First-principles data

## triclinic C6H10Br2HgN2S4 in P-1, P = 6 GPa
PET-MAD-S 1.6+D3(BJ) (machine-learned potential) results
volume: 11 Å³ per atom
lab value: C6H10Br2HgN2S4 (P-1) at ambient pressure: volume = 14.02 Å³/atom (293 K, diffraction)

## rorisite (CaClF) in P4/nmm, biaxially strained by +1.2% in the (001) plane
PBEsol results
volume: 17 Å³ per atom
lab value: unstrained CaClF (P4/nmm): volume = 17.23 Å³/atom (diffraction)

## monoclinic Cs3F6Rh in C2/m, ε_[010] = -1%, uniaxial
PBEsol results
volume: 21 Å³ per atom

## TlSe-type In0.5Ga0.5Se, biaxially strained by +2.4% in the (001) plane
HSEsol+SOC results
volume: 26 Å³ per atom